First-principles data

GdCo2B2, (101)-oriented film, thickness of about 10 Å, with substitution of the outermost Co by Fe by DFT-PBEsol -> calculated energy band gap 0.0 eV
CaLa2Ir in R-3m, (11-20) surface, 6.2 Å film by DFT-HSE06 -> calculated energy band gap 0.0 eV
Ti2PdN in R-3m by r2SCAN-L -> calculated energy band gap 0.0 eV
In4P3Sb, (11-20) film, about 11 Å thick ({110} on the underlying cubic axes), with As for the outermost Sb by DFT-PBEsol -> calculated energy band gap 0.8 eV
Au3Cu7(100) slab in C2/m, t_film = 13.3 Å by DFT-r2SCAN -> calculated energy band gap 0.0 eV
orthorhombic CuGeO3 in Pmma, sheet, 1 layer by HSE06+D3(BJ) (remark: not the ground state) -> calculated energy band gap 3.4 eV; vs experiment: bulk CuGeO3 (orthorhombic chain germanate, Pmma): band gap = 3.5 eV (optical absorption)
MgGa2GeN4(100) slab in I-42m, t_film = 4.6 Å by DFT-HSE06 -> calculated energy band gap 0.3 eV
Z phase (NbCrN), (101) surface plane, t_film = 8.3 Å by HISS -> calculated energy band gap 0.0 eV
RhCo4 in I4/mmm, (110) surface, 3.6 Å film by DFT-HSE06 -> calculated energy band gap 0.0 eV
FeCo3 in Pm-3m by DFT-HSE06 -> calculated energy band gap 0.0 eV
Hg2Mg4SSe5 in Cm by DFT-r2SCAN -> calculated energy band gap 1.5 eV
NaLiMnIBr3 in P1 by vdW-DF-C09 -> calculated energy band gap 2.2 eV
Ca3MgSO3 in Amm2 by DFT-r2SCAN -> calculated energy band gap 3.6 eV
SrNiF4(010) slab in Cmc21, t_film = 14.3 Å by DFT-HSE06 (remark: not the ground state) -> calculated energy band gap 5.6 eV
AgCu2Al in Pmmn, (001) surface, 14.0 Å film by DFT-HSE06 -> calculated energy band gap 0.0 eV
Hg6As3PCl4 in P1 by HSE06+D3 -> calculated energy band gap 1.5 eV
HfPdCuIn in F-43m, (110) surface, 13.6 Å film by DFT-HSE06 -> calculated energy band gap 0.0 eV
CdGaAsS in R3m by DFT-HSE06 -> calculated energy band gap 1.3 eV
HfTiS2Se2 in C2/m by BEEF-vdW -> calculated energy band gap 0.0 eV
bismuth indate(001) slab in Pnma, t_film = 11.2 Å by DFT-r2SCAN -> calculated energy band gap 2.6 eV
Zr3Fe in Cmcm by HSEsol -> calculated energy band gap 0.0 eV
Hg2MgZn7Se2Te8 in Cm by DFT-r2SCAN -> calculated energy band gap 0.7 eV
OsBiSe(010) slab in P21/c, t_film = 6.4 Å by HISS -> calculated energy band gap 0.8 eV
CaSn2Bi2 in P21/m by DFT-PBEsol -> calculated energy band gap 0.0 eV